Hf2AuSi2 (P4/mbm) / r2SCAN / ΔHf -0.65 eV/atom
V2Pt3 (I4/mmm), (110) surface, 3.8 Å film / HSE06 / calculated Eg 0.00 eV
Mg2PtPd3 (Cmmm), neutral B interstitial, 36-atom cell, from the pure elements / r2SCAN / energy of formation 0.65 eV
Ga3AlAsSb3 (P1), Te substituting for Sb (site 2 of 3), 1 in 12 / HSE06 / calculated largest energy gap near the Fermi level 0.311 eV / calculated energy of the lowest unoccupied state relative to the highest occupied state 0.000 eV
Pb₄SnSe₄Te (Cm, no. 8) / HSE06 / average volume per atom 29.9 Å³ per atom
TaIrCo₆ (P4/mmm, no. 123), Ir_Ta×, 32 atoms/cell / PBEsol / N(E) within ~0.4 eV of EF 1.394 states/eV per atom / spin polarisation of the electronic states near the Fermi level -6.18 % / total spin magnetic moment of the cell 23.51 μB / largest atomic spin magnetic moment 1.103 μB
CoGa₂Al₆ (Immm, no. 71), (0 0 1) slab, thickness t = 18.7 Å / TM (remark: doubtful: it includes the strain energy of another functional's geometry) / surface energy per unit area 1.14 J m⁻²
LaMnGe (P4/nmm) / HSEsol / largest atomic spin magnetic moment 3.938 μB; vs experimental value: ordered moment = 3.58 μB (for Mn, 2 K, neutron powder diffraction)
Fe2Ga2S5 (P63/mmc), sheet, 2 layers / HLE17 (remark: not the ground state; doubtful: the cells may differ in a second way, such as a distortion that only some of them made, so their differences needn't come from the stated change) / N(E) within ~0.2 eV of EF 0.551 states/eV per atom
PtAg₃Zn₄ (P4/mmm, no. 123), (1 1 0) slab, thickness t = 6.1 Å / PET-OMat-S (machine-learned potential) / surface energy per unit area 0.95 J m⁻²
Ni5Si (Cmmm), (010) surface, 5.1 Å film / PBEsol / workfunction 5.03 eV
TiNi₂Cu (Pmmn, no. 59) / HSE06 / calculated Eg 0.00 eV
ditungsten trinitride (W₂N₃) (Cm, no. 8), Mn_W (site 1 of 3), 1 of 12 replaced / r2SCAN / N(E) within ~0.4 eV of EF 0.291 states/eV per atom
CsMg₂Zn₂As₃ (P-4m2, no. 115), V_As× (4-fold site), 32 atoms/cell / r2SCAN+D3(BJ)-ATM (remark: doubtful) / total spin magnetic moment of the cell 0.333 μB / largest atomic spin magnetic moment 0.042 μB
Sc₂BiS (C2/m, no. 12) / PBEsol / N(E) within ~0.4 eV of EF 0.597 states/eV per atom
CaAu₄Ag₂ (I4/mmm, no. 139), (1 0 1) slab, thickness t = 12.8 Å / PBEsol / surface energy per unit area 1.04 J m⁻²
Sc₅GeSe₅ (C2/m, no. 12) / r2SCAN+SOC (remark: doubtful: it includes the strain energy of another functional's geometry) / ΔHf -1.80 eV/atom
Ti₂Te (I4/mmm, no. 139) / OFR2 / N(E) within ~0.4 eV of EF 0.871 states/eV per atom
Ag2InGaTe4 (I-42m), neutral Ga-on-Ag antisite, 32-atom cell / HSE06 / calculated largest energy gap near the Fermi level 0.355 eV / calculated energy of the lowest unoccupied state relative to the highest occupied state 0.000 eV; vs experimental value: AgGa0.5In0.5Te2 (alloy, I-42d): band gap = 1.12 eV (film, 295 K, optical absorption edge)
CdInGaO₄ (Cm, no. 8), Cu_Cd, 1 of 4 replaced / PBEsol+U / calculated largest energy gap near the Fermi level 0.399 eV / calculated energy of the lowest unoccupied state relative to the highest occupied state 0.399 eV
gamma-gallium selenide (R3m, no. 160), Re_Ga (site 1 of 2), 1 of 14 replaced / r2SCAN+D3(BJ) / lattice parameter a 3.760 Å / c-axis lattice parameter 23.95 Å / average distance from the impurity site to the 4 nearest atoms 2.400 Å / volume change per atom -0.382 %
TiTa₃Nb₂C₃ (P3m1, no. 156), V_C× (site 1 of 3), 36 atoms/cell / MS-PBEl / N(E) within ~0.4 eV of EF 0.593 states/eV per atom
Ir3S8 (R-3) / rVV10 / N(E) within ~0.4 eV of EF 0.250 states/eV per atom
distrontium cuprate (Sr₂CuO₃) (Immm, no. 71), Ir_Sr, 1 of 10 replaced / r2SCAN / lattice parameter a 3.468 Å / cell length b 3.911 Å / c-axis lattice parameter 12.70 Å / volume change per atom -0.895 %